Calculated properties

Calculations on Na2CO3 (space group C2/m) (+3% biaxial strain in the (001) plane) with mBJ yield a theoretical E_g (direct) of 7.631 eV.

Calculations on LiFeS2 (space group C2/m) (+3% biaxial strain in the (001) plane, other dimensions held) with DFT (PBEsol) yield a magnetic moment of 0.00 Bohr magnetons per atom.

With DFT (PBEsol), we obtain for KSc2AgSe4 (space group P2/m) a lattice constant a of 6.721 angstrom, a unit cell dimension b of 3.857 angstrom, a lattice parameter c of 7.140 angstrom, a crystallographic density D_x of 4.962 g cm⁻³, a mean nearest-neighbour distance of 2.747 angstrom and a lattice angle β of the conventional cell of 91.66 deg.

With vdW-DF, we obtain for Li2TaVO6 (space group R3) a theoretical E_gap of 2.45 eV.

Calculations on GaScN2 (space group C2/m) with DFT (PBEsol) yield an E_f of -1.11 eV/atom.

Calculations on NdMn2B2 (space group Fddd) with DFT (PBE) yield an E_f of -0.22 eV/atom.

Calculations on Zn8S7Te (space group P3m1) (-1.2% uniaxial strain along [11-20]) with Stillinger-Weber (force field) yield a strain energy of 1.001 meV atom⁻¹ and a stress along the uniaxial loading direction (positive for tension) of -1.208 GPa.

Measurements on ZrS2 (P-3m1) find a formation enthalpy of -135.3 kcal/mol (298 K). With DFT (PBEsol), we obtain for ZrS2 (space group Fm-3m) an E_f of -1.36 eV/atom.

Calculations on Pt3In (space group Pm-3m) (on the lattice of Cd3In) with DFT (PBEsol) yield a density of electronic states g(E) within roughly 0.2 eV on either side of the Fermi level of 1.278 states/eV per atom and a mean Fermi speed of 2.359 10⁵ m/s.

With rigid-ion Morse (force field), we obtain for Ge2Si3O10 (space group C2) a G_VRH of 25.80 GPa, an E_VRH of 68.30 GPa, a Hill-averaged Poisson ratio of 0.324, a polycrystalline P-wave velocity of 7.389 km/s, a transverse acoustic velocity v_T in polycrystalline form of 3.775 km/s and a Θ_D (elastic) of 437.7 K.

With DFT (PBE), we obtain for PdNi2 (space group Immm) a lattice constant a of 2.652 angstrom, a unit cell dimension b of 3.569 angstrom, a lattice parameter c of 7.929 angstrom, a crystallographic density D_x of 9.906 g cm⁻³, a mean nearest-neighbour distance of 2.549 angstrom and a shortest Pd nearest-neighbour distance of 2.587 angstrom.

With DFT (PBEsol), we obtain for NbZrSi2O8 (space group I-4m2) a volume per atom of 10.7 Å³/atom.

With PET-MAD-S 1.6 (machine-learned potential), we obtain for WC-type tantalum arsenide a softest optical mode frequency at q = 0 (negative if unstable) of 236.4 cm-1.

In the lab, SnO2 (P42/mnm) at ambient pressure shows a volume of 11.91 Å³/atom (diffraction). Calculations on pyrite-type tin dioxide (space group Pa-3) (at 8 GPa) with MACE-MPA-0 (machine-learned potential) yield a volume per atom of 11.0 Å³/atom.

Calculations on CoCu2Al2 (space group Imm2) with MACE-MPA-0 (machine-learned potential) yield a bulk modulus B_0 of 123 GPa.

Calculations on TiNbMo2 (space group Imm2) with rev-vdW-DF2 yield a density of electronic states g(E) within roughly 0.2 eV on either side of the Fermi level of 0.818 states/eV per atom and a mean Fermi speed of 4.565 10⁵ m/s.

Calculations on In3P2As (space group P3m1) with GW (G0W0 from PBEsol) yield a theoretical E_g (direct) of 0.639 eV.

With vdW-DF2, we obtain for Co2SiGe (space group P4/mmm) (-2% uniaxial strain along [110]) a density of electronic states g(E) within roughly 0.2 eV on either side of the Fermi level of 0.649 states/eV per atom, a mean Fermi speed of 3.593 10⁵ m/s, a spin polarization around the Fermi energy of -38.22 % and a largest local magnetic moment (spin contribution) of 0.579 μ_B.

With DFT (PBEsol), we obtain for Mn2FeCo (space group Immm) (+2.4% biaxial strain in the (001) plane) a longest Fe bond length in the first coordination shell of 2.456 angstrom and a relative change in the (001) interplanar spacing of -1.653 %.

Calculations on PtCoNi2Si4 (space group Pm) with DFT-LDA yield a density of electronic states g(E) within roughly 0.2 eV on either side of the Fermi level of 0.287 states/eV per atom.

With r2SCAN meta-GGA, we obtain for Sn2SiGeO8 (space group Pmmm) (+1% uniaxial strain along [100]) a hole eff. mass (directional harmonic avg.) of 1.724 mₑ, a strain energy of 1.101 meV atom⁻¹ and a stress along the uniaxial loading direction (positive for tension) of 3.618 GPa.

Calculations on Pt2MnGa (space group Fm-3m) with MACE-MPA-0 (machine-learned potential) yield a volume per atom of 15.1 Å³/atom.

With PET-OMat-S+D3(BJ) (machine-learned potential), we obtain for WMo3S3Se5 (space group P3m1) (-3.6% biaxial strain in the (0001) plane) a volume per atom of 17.9 Å³/atom.

Calculations on SrRuNO2 (space group P4/mmm) with PET-OMat-S (machine-learned potential) yield a bulk modulus B_0 of 168 GPa.